Calculated properties

Calculations on InAl3P3Bi in P3m1 (at a pressure of 3 GPa) with GFN1-xTB (tight binding) yield a lowest optical phonon at the zone centre (negative if imaginary) of 12.49 cm⁻¹.
With r²SCAN, we obtain for AlNbMo4 in P-3m1 a lowest optical phonon at the zone centre (negative if imaginary) of 163.2 cm⁻¹.
Calculations on β-Ge3N4 in P63/m (sheared by +1.2% between the [1-100] and [11-20] axes) with PBEsol yield a lowest optical phonon at the zone centre (negative if imaginary) of 104.9 cm⁻¹, a mean electronic relative permittivity of 5.186 and a long-wavelength refractive index (mean over directions) of 2.277. Experiment gives unstrained Ge3N4 (Fd-3m) a refractive index of 2.4 (Brillouin scattering combined with laser ultrasonics).
Calculations on Sc2AlN3 in I4/mmm with HSE06 yield a lowest optical phonon at the zone centre (negative if imaginary) of 59.54 cm⁻¹.
Calculations on Zr3S4Te2 in P-3m1 (+1% (0001) biaxial strain, out-of-plane dimension fixed) with rVV10 yield a lowest optical phonon at the zone centre (negative if imaginary) of 18.21 cm⁻¹.
With r²SCAN+D4, we obtain for Sr2OBrI in C2/m a lowest optical phonon at the zone centre (negative if imaginary) of 35.75 cm⁻¹, a mean electronic relative permittivity of 3.109 and a long-wavelength refractive index (mean over directions) of 1.763.
Calculations on PdSn in P63/mmc with SG4 yield a lowest optical phonon at the zone centre (negative if imaginary) of 114.0 cm⁻¹.
With PBEsol, we obtain for InAl3As4 in Pmm2 a lowest optical phonon at the zone centre (negative if imaginary) of 58.54 cm⁻¹, a mean lattice thermal conductivity at 300 K of 20.01 W/(m K) and a mean lattice thermal conductivity at 300 K with a single isotope of each element of 20.04 W/(m K).